Calculated properties

Sr4Bi3 (I-43d) | GGA-PBE | volume per atom: 38.1 Å³ per atom [expt.: volume = 36.81 Å³/atom (diffraction)]
Rb3Au3Sb2 (R-3m) | GGA-PBE | volume per atom: 35.0 Å³ per atom [expt.: volume = 32.49 Å³/atom (diffraction)]
RbLuO2 (R-3m) | PET-MAD-S 1.6+D3(BJ) (machine-learned potential) | volume per atom: 16.0 Å³ per atom [expt.: volume = 15.98 Å³/atom (diffraction)]
SnO2 (P4_2/nmc) | rigid-ion Morse (force field) | volume per atom: 11.8 Å³ per atom [expt.: SnO2 (P42/mnm): volume = 11.92 Å³/atom (diffraction)]
Li2FeCuO4 (I-4m2) | PET-OMat-S (machine-learned potential) | volume per atom: 8.9 Å³ per atom
Zn2BNbAs4 (I-4) | GGA-PBEsol | volume per atom: 20.3 Å³ per atom
Ga2AlB3N6 (Amm2), at p = 3 GPa | PET-MAD-S 1.6+D3(BJ) (machine-learned potential) | volume per atom: 10.8 Å³ per atom
Cd2Ta2O7 (Fd-3m), +1.5% biaxial strain in the (110) plane | SevenNet-l3i5 (machine-learned potential) | volume per atom: 13.5 Å³ per atom [expt.: unstrained Cd2Ta2O7 (Fd-3m): volume = 12.71 Å³/atom (diffraction)]